Calculated properties

crystal; space group; system; method; remark; result; lab value
cubic CaMoO3; -; -; r²SCAN; -; electronic density of states near the Fermi level (within about 0.2 eV) 0.352 states/eV per atom; -
CrNbCSi; R3m; -0.8% biaxial strain in the (0001) plane; PBE; -; net spin moment 0.1 Bohr magnetons per atom; -
fluorite-type PtSn2; Fm-3m; -2.4% biaxial strain in the (001) plane; PET-OMat-S (machine-learned potential); -; "elastic strain energy 7.480 meV atom⁻¹; average in-plane normal stress (+ tensile, − compressive) -2.340 GPa"; -
ordered W0.5Mo0.5Se2; Pmmn; -1.5% uniaxial strain along [001]; AM05; -; theoretical Eg (direct) 1.022 eV; unstrained W0.5Mo0.5Se2 (alloy, P63/mmc): smallest direct gap 1.56 eV (optical absorption at room temperature)
WMnP2Br2; P-6m2; -; rev-vdW-DF2; -; "volumetric mass density 5.437 g cm⁻³; mean nearest-neighbour distance 2.536 Å; lattice constant a 3.672 Å; cell parameter along the c axis 12.04 Å; avg. NN distance at the Mn site (6 neighbors) 2.707 Å"; -
GaAl3P2As2; Pm; -; HSE06; -; theoretical electronic band gap 2.2 eV; -
Ir3Se8; R-3; -; PBE; doubtful; electronic density of states near the Fermi level (within about 0.4 eV) 0.291 states/eV per atom; -
ordered Ta0.5Nb0.5C; Pmm2; -; PBEsol; -; formation enthalpy -0.2 eV per atom; -
ordered GeS0.5Se0.5; P21/m; -0.8% uniaxial strain along [100]; PBEsol; -; theoretical Eg (direct) 1.016 eV; unstrained GeS0.5Se0.5 (alloy, Pnma): smallest direct gap 1.38 eV (polarised absorption and photoreflectance)
LaZnPO; P4/nmm; -; PBE; -; conduction-band effective mass 0.26 m0; -
Hg4Zn2Se3Te3; Pm; +1% biaxial strain in the (100) plane; Stillinger-Weber (force field); -; "elastic strain energy 1.354 meV atom⁻¹; average in-plane normal stress (+ tensile, − compressive) 0.763 GPa"; -
WMoS2Se2; -; atomically thin sheet, +3.2% biaxial strain in its plane; HSE06; -; theoretical Eg (direct) 1.775 eV; -
Sc3In2Al3N8; Cm; Cm order with 67% unlike pairs; HSEsol; -; theoretical electronic band gap 2.9 eV; -
ScAlO3; R3; R3 order with 50% unlike pairs; rigid-ion Morse (force field); -; volume per atom 10 A^3/atom; ScAlO3 (Pnma): volume 9.30 Å³/atom (293 K, diffraction)
CoPtAsI; P3m1; -; PBEsol; -; "electronic density of states near the Fermi level (within about 0.2 eV) 0.702 states/eV per atom; Fermi velocity averaged over the Fermi surface 2.550 10⁵ m/s; maximum spin magnetic moment on a single atom 0.002 Bohr magnetons"; -
tin(IV) oxide (SnO2); P42/nmc; -; PBE; -; volume per atom 12 A^3/atom; SnO2 (P42/mnm): volume 11.97 Å³/atom (diffraction)
ZrTiSe2Te2; -; atomically thin sheet, +0.75% biaxial strain in its plane; PBE; doubtful; WF 5.0 eV; -
InB5N6; P-62m; -; r2SCAN+D3(BJ); -; "lattice constant a 4.638 Å; cell parameter along the c axis 6.413 Å; volumetric mass density 3.516 g cm⁻³; mean nearest-neighbour distance 1.514 Å"; -
FeCoPdNi; Pmmm; -; PBEsol; -; net spin moment 1.4 Bohr magnetons per atom; Fe0.25Co0.25Ni0.25Pd0.25 (alloy, Fm-3m): saturation moment per atom 1.478 μB (magnetization isotherm at 50 K)
MgZnHf2O6; R3; -; PBEsol; doubtful; harmonic average of the effective mass of holes over crystal directions 2.117 m0; -
SnSeTe; -; sheet; HSEsol; doubtful: this k-mesh is coarse for a metal; WF 5.4 eV; -
FePtPd6; P4/mmm; -; SevenNet-l3i5 (machine-learned potential); -; minimum optical phonon frequency ω_min at the Γ point (imaginary modes negative) -43.97 cm^-1; -
NaInTe2; I4/mcm; -; PET-OMat-S (machine-learned potential); -; volume per atom 32 A^3/atom; volume 31.53 Å³/atom (diffraction)
AgF2H; R-3m; -; SevenNet-l3i5 (machine-learned potential); -; "C44 4.31 GPa; Hill-averaged Poisson ratio 0.447; longitudinal acoustic velocity (polycrystalline average) 3.437 km/s; speed of sound (shear waves, polycrystal) 1.066 km/s; elastic-constant Debye temperature TD 146.9 K"; -